Computed values

BiSb3Te6 (Pm), 2D slab, 1L nanosheet | PBE+D3(BJ) | average nearest-neighbor distance 3.020 Å | distance between the outermost atomic planes 7.475 Å | lattice parameter a 4.261 Å | b lattice parameter 7.401 Å
CaMgO4 (P21/c) | DFT-PBEsol | E_form -1.9 eV/atom
wolframite-type InVO4 (P2/c) | SevenNet-0 (machine-learned potential) | volume 12 Å³/atom; vs lab value: InVO4 (Cmcm): volume 13.53 Å³/atom (diffraction)
Ge5Si7 (Cm), neutral V(Si) center (site 6 of 7), calculated in a cell of 36 atoms | DFT-PBEsol | average outward displacement of the defect's nearest neighbors -0.254 Å | maximum displacement of a host atom from its unrelaxed position 0.388 Å
WTeSe, 2D slab | PET-MAD-S 1.6+D3(BJ) (machine-learned potential) | alloy formation energy referenced to the corresponding WTe2 and WSe2 sheets -19.93 meV/atom
B2 CsBr | revPBE | me* 0.31 m0
In2Al2N3P (Cm), C(N) center (next to 2 Al), 1 in every 12 substituted | DFT-r2SCAN (remark: doubtful) | substitution energy E_sub 2.7 eV
Be3CuO4 (Amm2), N(O) center (next to 4 Be), 1 in every 16 substituted | DFT-HSE06 | net spin magnetic moment per cell 5 μB | largest atomic spin magnetic moment 0.822 μB
B2 CaCd (Pm-3m), (110) surface, 13.3 Å film | DFT-PBEsol | work function 3.2 eV
SrPb (Cmcm) | DFT-PBE | E_form -0.6 eV/atom
B3NP2 (Imm2) | DFT-HSE06 | calculated band-gap energy 1.5 eV
BP, slab cut parallel to the (110) plane, thickness of about 10 Å, with substitution of the outermost P by As | HSE06@PBE | VBM depth below vacuum 5.6 eV
Si3H, Al(Si) center (site 2 of 3) in a sheet, 1 in every 24 substituted | DFT-PBE (remark: doubtful: the moment doesn't fit the electron count, so bands are partly filled on this k-mesh) | net spin magnetic moment per cell 0.554 μB | largest atomic spin magnetic moment 0.089 μB
thortveitite-type In2Ge2O7 (C2/m), (110) slab, film thickness 16.0 Å | PET-OMAD-S (machine-learned potential) | γ_surf 1.0 J m⁻²
Sc2YN3 (P-3m1), (10-10) slab, film thickness 8.5 Å | DFT-PBEsol | average nearest-neighbor distance 2.093 Å | vertical distance between the film's topmost and bottommost nuclei 6.961 Å | minimum atomic pair distance r_min 1.983 Å
GaAlN2 (P3m1), (11-20) slab, film thickness 7.9 Å | vdW-DF | E_vac − E_CBM 3.5 eV
Ti2CoPtSi2 (P21/m), (010) surface, 3.7 Å film | DFT-PBEsol | electronic DOS in a window of about ±0.2 eV centered on the Fermi energy 0.735 states/eV per atom
Al2PAs (P3m1), (11-20) surface, 9.9 Å film | DFT-HSE06 | calculated Eg (direct) 2.527 eV
Sr2HfSnO6 (I4/m) | DFT (LDA) | E_form -3.2 eV/atom
Be3LaYAs4 (P-6m2) | WC | calculated band-gap energy 0.0 eV
CsCl-type MgTl | PBE+D3 | electronic DOS in a window of about ±0.4 eV centered on the Fermi energy 0.413 states/eV per atom
ScAlO3 (R-3c) | DFT-HSE06 | calculated band-gap energy 5.7 eV
Mg3ZnO4 (R-3m), (11-20) slab, film thickness 4.5 Å | DFT-HSE06 | calculated band-gap energy 2.1 eV
Pb3ZrTi2O9 (Pm) | DFT-PBEsol | calculated band-gap energy 2.0 eV